HSE06 gives Mg3Au4Ga (P4/mmm) a volume per atom of 17.6 Å3/atom.
r²SCAN gives CdHfSi2O7 (C2) a volume per atom of 12.2 Å3/atom.
vdW-DF2 gives HfW2Se8 (P-3m1) a volume per atom of 32.6 Å3/atom.
LAK predicts that As4PbS8 (F-43m) (external pressure of 4.5 GPa) has a volume per atom of 23.1 Å3/atom.
GAM predicts that InSbTe2 (P4/mmm) has a volume per atom of 34.4 Å3/atom.
PET-OMat-S+D3(BJ) (machine-learned potential) predicts that C3H12AlN (R3m) (external pressure of 1 GPa) has a volume per atom of 8.6 Å3/atom.
r²SCAN predicts that HgMn6Se7 (I-4m2) has a volume per atom of 26.4 Å3/atom.
TM predicts that Nb2RuIrO8 (Imm2) (+1.5% biaxial strain in the (001) plane) has a volume per atom of 11.5 Å3/atom.
LAK predicts that LiAlSiGeO6 (P2) (+1% biaxial strain parallel to (010)) (remark: doubtful: the cell isn't fully relaxed) has a volume per atom of 14.0 Å3/atom.
GGA-PBEsol predicts that Mo3Co3Ag (R3m) (external pressure of 8 GPa) has a volume per atom of 13.0 Å3/atom.
HSE06 predicts that NaNbO3 (P4mm) has a volume per atom of 12.3 Å3/atom. As measured, NaNbO3 (Pbcm) has a volume of 11.92 Å³/atom (diffraction).
r²SCAN gives Ni3N (P6322) (uniaxial [11-20] strain of -3%) a volume per atom of 9.6 Å3/atom.
rigid-ion Morse (force field) predicts that alpha-cristobalite SiO2 has a volume per atom of 13.3 Å3/atom. In the lab, it shows a volume of 14.36 Å³/atom (301 K, diffraction).
GFN1-xTB (tight binding) gives ordered Si0.375Ge0.625 (R3m) a volume per atom of 23.3 Å3/atom.
r²SCAN+D3(BJ) predicts that C2H4Sb4 (Cc) has a volume per atom of 20.0 Å3/atom.
GGA-PBEsol gives Heusler TiPd2Al (Fm-3m) a volume per atom of 14.7 Å3/atom.
PET-MAD-S 1.6 (machine-learned potential) gives V4GaSi (P4/mmm) a volume per atom of 13.3 Å3/atom.
r²SCAN gives NaRhCl6 (R-3) a volume per atom of 23.1 Å3/atom.
PET-OMAD-S (machine-learned potential) gives BeCd3S4 (I-42m) (uniaxial [110] strain of +1%) a volume per atom of 21.6 Å3/atom.
HSE06 predicts that LiIn2Te3I (Cm) has a volume per atom of 37.1 Å3/atom.
r²SCAN+D3(BJ) predicts that C12H12Cl4AuN2 (P-1) (external pressure of 0.5 GPa) has a volume per atom of 11.2 Å3/atom.
MACE-MPA-0 (machine-learned potential) predicts that Ti4FeAl5 (P4/mmm) has a volume per atom of 15.3 Å3/atom.
r²SCAN gives CdCr2SnO6 (R3) a volume per atom of 11.0 Å3/atom.
PET-OMat-S (machine-learned potential) predicts that Ni5LiP (P4/mmm) (+4.5% uniaxial strain along [110]) has a volume per atom of 11.4 Å3/atom.